compound; symmetry; system; functional; remark; result; experimental value
chalcopyrite CuBS2; -; -; OFR2; -; "computed widest gap near the Fermi level 1.818 eV; computed gap between filled and empty levels 1.818 eV"; optical gap 3.61 eV (at an unstated temperature, by diffuse reflectance, on a powder)
InYSe3; P3m1, trigonal; Se-site Sb (Sb(Se)) (next to 1 In), 1 in 27; HSE06+D3(BJ); doubtful; "computed widest gap near the Fermi level 0.604 eV; computed gap between filled and empty levels 0.604 eV"; -
PdRb2H4; P42/mnm, tetragonal; Pd-site Au (Au(Pd)), 1 in 8; HSE06 hybrid DFT; -; "computed widest gap near the Fermi level 3.527 eV; computed gap between filled and empty levels 0.553 eV; net spin moment of the cell 1 μB; largest spin moment on one atom 0.025 μB"; -
CuLi2AsS4; I-42m, tetragonal; S-site Sb (Sb(S)), 1 in 20; r2SCANh; -; "computed widest gap near the Fermi level 1.274 eV; computed gap between filled and empty levels 1.274 eV; net spin moment of the cell 1 μB; largest spin moment on one atom 0.309 μB"; -
orthorhombic CaTiO3; Pnma; Ba substituting for Ca, 1 in 8; HSE06 hybrid DFT; -; "computed widest gap near the Fermi level 3.854 eV; computed gap between filled and empty levels 3.854 eV"; undoped CaTiO3 (perovskite, Pnma): band gap 3.56 eV
Ca2Bi2Se5; P-3m1; Mg substituting for Bi, 1 in 8; DFT-LDA; -; "computed widest gap near the Fermi level 1.000 eV; computed gap between filled and empty levels 0.000 eV"; -
CuBa2Si2O7; C2/c, monoclinic; neutral interstitial Ar (Ar(i)), 24-atom cell; DD-RSH-CAM; doubtful; computed widest gap near the Fermi level 7.053 eV; -
Cr2Tl2BaO8; R-3m, rhombohedral; -; r2SCANh; -; "computed widest gap near the Fermi level 3.329 eV; computed gap between filled and empty levels 3.329 eV"; -
BiTaNa2O6; R3, rhombohedral; Ta-site Mo (Mo(Ta)), 14.3% Mo; mBJ; -; "computed widest gap near the Fermi level 2.030 eV; computed gap between filled and empty levels 0.000 eV"; -
IrCuS2; P21/m, monoclinic; neutral Ir on the S site (Ir(S)) (site 2 of 2), 32-atom cell; DD-r2SCANH; doubtful; computed widest gap near the Fermi level 0.824 eV; -
SrAl4O7; C2/c; Ba substituting for Sr, 1 in 4; HSE06 hybrid DFT; -; "computed widest gap near the Fermi level 5.501 eV; computed gap between filled and empty levels 5.501 eV"; SrAl4O7 (C2/c): optical gap 5.11 eV (powder, doped with 15% Dy3+, combustion synthesis, UV absorption)
In4P2AsSb; P-4m2, tetragonal; -; r2SCAN meta-GGA; -; "computed widest gap near the Fermi level 0.222 eV; computed gap between filled and empty levels 0.222 eV"; -
Zn2SiO4-V; Imma; -; r2SCAN+rVV10; -; "computed widest gap near the Fermi level 2.945 eV; computed gap between filled and empty levels 2.945 eV"; Zn2SiO4 (willemite, R-3): band gap 5.4 eV
Al3CuP2Se2; P-4m2, tetragonal; -; N12; -; "computed widest gap near the Fermi level 1.206 eV; computed gap between filled and empty levels 1.206 eV"; -
Zn6CdMgS8; P-42m, tetragonal; neutral vacant Zn site (Va(Zn)) (site 2 of 3), 32-atom cell; HSE06 hybrid DFT; doubtful: the moment doesn't fit the electron count, so bands are partly filled on this k-mesh; "computed widest gap near the Fermi level 2.420 eV; computed gap between filled and empty levels 0.000 eV; net spin moment of the cell 1.734 μB; largest spin moment on one atom 0.270 μB"; -
Zn5STe4; Cm, monoclinic; -; HSE06 hybrid DFT; -; "computed widest gap near the Fermi level 1.870 eV; computed gap between filled and empty levels 1.870 eV"; -